First-principles data

* NaSnP (space group P6₃mc, no. 186): HSE calculated band gap 1.1 eV; vs measured: band gap = 0.95 eV (powder, diffuse reflectance)
* Mn₆Co₅Zn (space group Cmmm, no. 65): r²SCAN net magnetic moment 2.2 μB/atom
* Zr5Mn4Pd (space group P4/mmm): r²SCAN electrons per atom (filled shells, Zr 4d) 3.2, band centre from the Fermi level (filled shells, Zr 4d) -1.79 eV, electrons per atom (filled shells, Mn 3d) 5.6, band centre from the Fermi level (filled shells, Mn 3d) -2.74 eV, electrons per atom (filled shells, Pd 4d) 9.2, band centre from the Fermi level (filled shells, Pd 4d) -3.66 eV
* Au₄SiBi (space group Cmcm, no. 63): r²SCAN mean Bader basin volume (Au) 22.4 Å³, mean Bader basin volume (Si) 11.9 Å³, mean Bader basin volume (Bi) 24.9 Å³
* BaSr₃Ni (space group Pm-3m, no. 221): r²SCAN wavelength (dip in reflectance) 610 nm, reflectance (dip in reflectance) 47 %
* C16H10HgN4S4 (space group C2): r²SCAN+rVV10 electron mass (along c) 0.24 m_e, electron mass (along b) 9.5 m_e
* IrCu2 (space group P-3m1): r²SCAN plasma frequency 6.72 eV, rms Fermi velocity 5.82 ×10⁵ m/s, resistivity times mean free path 7.84 ×10⁻¹⁶ Ω m², lowest plasma frequency 6.11 eV, highest plasma frequency 7.01 eV, resistivity times mean free path along best axis 7.35 ×10⁻¹⁶ Ω m²
* ZrAuZn₁₁ (space group C2/m, no. 12): r²SCAN reflectance (450 nm) 58 %, reflectance (550 nm) 55 %, reflectance (633 nm) 58 %, reflectance (650 nm) 58 %
* AcTiAsO₂ (space group Cmcm, no. 63): r²SCAN interband ε2 (3 eV) 14, interband ε2 (5 eV) 4.8
* RbZnPuTe₃ (space group Cmcm, no. 63): r²SCAN+rVV10 electrons per atom (filled shells, Rb 4p) 6.0, band centre from the valence band top (filled shells, Rb 4p) -11.59 eV, electrons per atom (filled shells, Zn 3d) 10, band centre from the valence band top (filled shells, Zn 3d) -7.36 eV, electrons per atom (filled shells, Pu 6d) 2.2, electrons per atom (filled shells, Pu 5f) 5.4
* Cu₅SnP (space group P4/mmm, no. 123): r²SCAN shear modulus 45.2 GPa, Young's modulus 121 GPa, Poisson ratio 0.34, density 8.02 g/cm³, hydrostatic bulk modulus 127 GPa, universal anisotropy index 0.19
* Rb3LaCe2S6 (space group C2/m): r²SCAN+rVV10 electron density of states mass 2.1 m_e, effective density of conduction states at 300 K 7.7e+19 per cm³, distance to the next conduction band of its spin 0.01 eV, distance to the conduction bottom of the other spin 0.10 eV, hole density of states mass 14 m_e, effective density of valence states at 300 K 1.3e+21 per cm³